According to r²SCAN+D3(BJ)-ATM, BeTe in F-43m (+2.25% shear strain between [110] and [001]) has an orientationally averaged electronic relative permittivity ε_r,∞ of 6.885 and a zero-frequency electronic refractive index (directional average) of 2.624. As measured, unstrained BeTe (F-43m) has an electronic permittivity of 6.9 and a refractive index of 2.65 (at 589 nm).
According to SG4, trigonal ZnMg5Te6 in P-31m, trigonal ([0001] axis strained uniaxially by -1%) has a ΔE vs. the undeformed cell of 0.650 meV/atom and a uniaxial stress (tension positive) of -0.816 GPa.
According to PET-MAD-S 1.6 (machine-learned potential), monoclinic Cs5F4Cl in C2/m, monoclinic (remark: without LO-TO splitting) has a highest optical phonon frequency at Γ of 204 cm⁻¹.
According to HSE06, Cd4Zn2SeS3Te2 in C2 (-1.5% biaxial strain in the (001) plane) has a longest Se bond length in the first coordination shell of 2.643 Å and an ε_zz (z normal to the (001) plane) of 1.875 %.